Simulation summary

| Formula | Space group | System | Theory | Remark | Ionization potential [eV] | expt. |
|---|---|---|---|---|---|---|
| triclinic Ni1 O6 Sr2 Te1 | P-1 | (011) surface plane | DFT-r2SCAN | - | 5.0 | - |
| LaPdBi | F-43m | (100) surface | DFT-r2SCAN | - | 3.6 | - |
| GeO | P212121 | (010) surface | DFT-r2SCAN | - | 5.6 | - |
| hexagonal Co1 O1 S1 Sr1 | P63mc | (10-10) surface plane | r²SCAN+rVV10 | - | 4.5 | - |
| tetragonal ordered Mg0.8Zn0.2S | I-4 | (120) surface plane | DFT-r2SCAN | - | 6.5 | - |
| spinel nickel germanate | - | (100) surface plane | DFT-r2SCAN | - | 6.5 | - |
| Be2SeS | P-4m2 | (112) surface | DFT-r2SCAN | - | 6.4 | - |
| rhombohedral Sb2Se3 | R-3m | (01-15) surface | r²SCAN+D4 | - | 4.5 | Sb2Se3 (orthorhombic, Pbnm setting, Pnma): ionisation energy 5.13 eV ((100) face, XPS valence band edge and secondary electron cut-off) |
| cubic Er1 Pd1 Sb1 | F-43m | (100) surface plane | DFT-r2SCAN | 4f levels left out | 3.6 | - |
| scheelite zirconium germanate | - | (001) surface plane | DFT-r2SCAN | - | 7.8 | - |
| Tl2WO4 | P-3m1 | (0001) surface | DFT-r2SCAN | - | 5.8 | - |
| Hg4Te3Se | Pmn21 | (110) surface | r²SCAN+rVV10 | - | 5.3 | - |
| hexagonal chromium metaphosphate | P-6c2 | (11-20) surface plane | r²SCAN+U | - | 7.6 | - |
| rhombohedral Ca1 Hg1 O2 | R-3m | (01-12) surface plane | DFT-r2SCAN | - | 5.4 | - |
| monoclinic Bi3 S6 Sb1 | P21/m | (10-2) surface plane | r²SCAN+rVV10 | - | 5.5 | - |
| YCrTeO6 | P-31c | (10-12) surface | r²SCAN+U | - | 5.3 | - |
| monoclinic Ca1 Ho2 Se2 Te2 | P2/m | (111) surface plane | r²SCAN+rVV10 | 4f levels left out | 5.3 | - |
| K3SbTe3 | P213 | (100) surface | r²SCAN+rVV10 | - | 4.4 | - |
| rhombohedral Sb3 Te6 Y1 | R-3m | (0001) surface plane | r²SCAN+rVV10 | - | 5.4 | - |
| cubic Ba1 Ni1 O6 Sr1 W1 | F-43m | (110) surface plane | r²SCAN+U | - | 5.9 | - |
| Cu2ZnSnSe4 | I-42m | (001) surface | r²SCAN+rVV10 | - | 4.9 | - |
| Cu2MgIn2S5 | C222 | (101) surface | DFT-r2SCAN | - | 5.2 | - |
| tetragonal ordered BeTe0.75Se0.25 | P-4m2 | (114) surface plane | r²SCAN+rVV10 | - | 5.6 | - |
| orthorhombic Au2 O7 Se2 | Pcca | (010) surface plane | r²SCAN+rVV10 | - | 5.8 | - |
| monoclinic Pb2 S8 Zr3 | C2/m | (100) surface plane | DFT-r2SCAN | - | 5.3 | - |
| monoclinic Al1 Bi1 Cd2 O6 | P21/c | (102) surface plane | r²SCAN+rVV10 | - | 7.5 | - |
| trigonal Mg18 S18 Se17 Te1 Zn18 | P3m1 | (11-20) surface plane | DFT-r2SCAN | - | 6.1 | - |
| triclinic Al7 Bi1 Gd8 O24 | P-1 | (02-3) surface plane | DFT-r2SCAN | - | 5.8 | - |
| trigonal Bi2 Mg4 O9 | P-3c1 | (0001) surface plane | r²SCAN+rVV10 | - | 6.2 | - |
| MgGa2SiAs4 | I-42m | (102) surface | DFT-r2SCAN | - | 5.3 | - |
| monoclinic Ga1 Mo1 O3 | P21/m | (001) surface plane | r²SCAN+U+rVV10 | - | 5.7 | - |
| melilite-type Y2Be2GeO7 | - | (100) surface plane | DFT-r2SCAN | - | 6.2 | - |